DFT results

When the (11-20) Cd2PI surface (space group P3m1) (film 4.3 angstroms in thickness) is calculated with PBE0@PBE, the calculated Eg^dir is 4.070 eV.

When a (001) slab of ferruccite (NaBF4) (film 6.9 angstroms in thickness) is calculated with HSE06@PBE, the calculated Eg^dir is 10.24 eV.

When a two-dimensional structure of BiSbSeTe2 (space group C2/m) (1L nanosheet) is calculated with PBE0@PBE, the calculated Eg^dir is 2.049 eV.

We ran LDA on the (100) CdZn2S3 surface (space group I-4m2) (film 5.9 angstroms in thickness) and found that its calculated Eg^dir is 2.225 eV.

When the (100) surface of GaAl4P5 (space group I-4m2) (5.8 Å film) is calculated with PBE, the calculated Eg^dir is 0.602 eV.

We ran HSE06@PBE on the (100) surface of SiO2 (space group P21) (4.4 Å film) and found that its calculated Eg^dir is 7.409 eV. Measurements on bulk SiO2 (P42/mnm) find an optical gap of 8.75 eV (single crystal, 290 K, optical absorption threshold).

We ran AM05 on the (010) surface of BaSnS2 (space group P21/c) (17.8 Å film) and found that its calculated Eg^dir is 1.794 eV. Experiment gives bulk BaSnS2 (monoclinic, P21/c) a band gap of 2.4 eV.

We ran PBEsol on the (11-20) surface of GaAlNAs (space group P3m1) (5.3 Å film) and found that its calculated Eg^dir is 1.141 eV.

When the (11-20) MgHgS2 surface (space group R3m) (film 8.3 angstroms in thickness) is calculated with PW91, the calculated Eg^dir is 1.722 eV.

When the (11-20) wurtzite BP surface (space group P63mc) (film 6.3 angstroms in thickness) is calculated with HSEsol, the calculated Eg^dir is 2.247 eV. In the lab, BP (F-43m) shows a smallest direct gap of 4.25 eV (film, photo- and electroreflectance).

When the (11-20) NaYO2 surface (space group R-3m) (film 5.1 angstroms in thickness) is calculated with HSE06@PBE, the calculated Eg^dir is 3.334 eV.

When a two-dimensional structure of HfZr3S8 (space group P-3m1) (2L) is calculated with HSE06@PBE, the calculated Eg^dir is 1.995 eV.

We ran HSE06@PBE on Ruddlesden-Popper Ba2PbO4 (space group I4/mmm) and found that its calculated Eg^dir is 3.189 eV.

When Cu2SO4 (space group Fddd) is calculated with PBE0+D3(BJ)-ATM, the calculated Eg^dir is 3.829 eV.

We ran HSE06@PBE on a sheet of InGaSe2 (space group Cm) (4 layers) and found that its calculated Eg^dir is 2.157 eV.

We ran HSE06@PBE on a two-dimensional structure of H4CdZnO4 (space group P2/m) (1L nanosheet) and found that its calculated Eg^dir is 4.047 eV.